Calculated properties

- cubic tricesium antimonide [Fm-3m], at 2 GPa: DFT-PBEsol mean atomic volume 41 Å³ per atom
- face-centered cubic metallic rhodium: DFT-PBEsol C44 207.6 GPa, polycrystalline Poisson's ratio ν (Hill average) 0.254, longitudinal sound speed in the polycrystalline material 6.437 km s⁻¹, transverse wave speed c$_{T}$ in a polycrystalline solid 3.697 km s⁻¹, elastic-constant Debye temperature T$_{D}$ 511.7 K [measured: C44 184 GPa (single crystal), Poisson's ratio 0.26 (fcc), longitudinal speed of sound 6194 m/s (fcc), transverse speed of sound 3470 m/s, Debye temperature 500 K (fcc, calorimetric, low-temperature limit)]
- high-temperature hexagonal caesium copper trichloride, at 3 GPa: SevenNet-0 (machine-learned potential) mean atomic volume 24 Å³ per atom [measured: CsCuCl3 (P6122) at ambient pressure: volume 26.94 Å³/atom (diffraction)]
- ReS2Se2V [No. 187]: DFT-PBEsol (remark: doubtful: it includes the strain energy of another functional's geometry) enthalpy of formation -0.6 eV atom⁻¹
- orthorhombic ordered Hf$_{0.25}$Zr$_{0.75}$Se$_{2}$ [Amm2]: DFT-PBEsol (remark: doubtful: the gap is so narrow that the bands may be inverted) harmonic mean of the directional hole effective masses 0.242 m_e
- Bi4P2Te5Se [P3m1]: DFT-PBEsol lattice parameter a 4.186 angstrom, unit-cell parameter c 22.90 angstrom, ρ 7.715 g/cm3, average nearest-neighbour interatomic distance 2.924 angstrom, minimum distance from P to its nearest neighbors 2.769 angstrom, maximum first-shell P–neighbour separation r$_{max}$ 2.884 angstrom
- hexagonal CuIr [P-6m2]: SCAN mean atomic volume 13 Å³ per atom
- W3VS8 [Pmm2], -0.8% uniaxial strain along [100]: PBE+D3(BJ) mean atomic volume 17 Å³ per atom
- Cs2F4I2Pd [No. 12]: DFT-PBE (remark: doubtful) harmonic mean of the directional hole effective masses 0.225 m_e
- In6GaP5As2 [I4mm], +1.6% biaxial strain in the (001) plane: DFT-PBEsol (remark: doubtful: the average over energy may be far from the value at the Fermi level itself, and can even change the other way) D(E) averaged from about 0.4 eV below to about 0.4 eV above E$_{F}$ 0.467 states/eV per atom
- tetragonal CsKCdSe$_{2}$ [P-4m2]: HSE06@PBE calculated bandgap energy 1.8 eV
- GeSc2S2Te2 [Cm], at 4 GPa: DFT-PBEsol mean atomic volume 23 Å³ per atom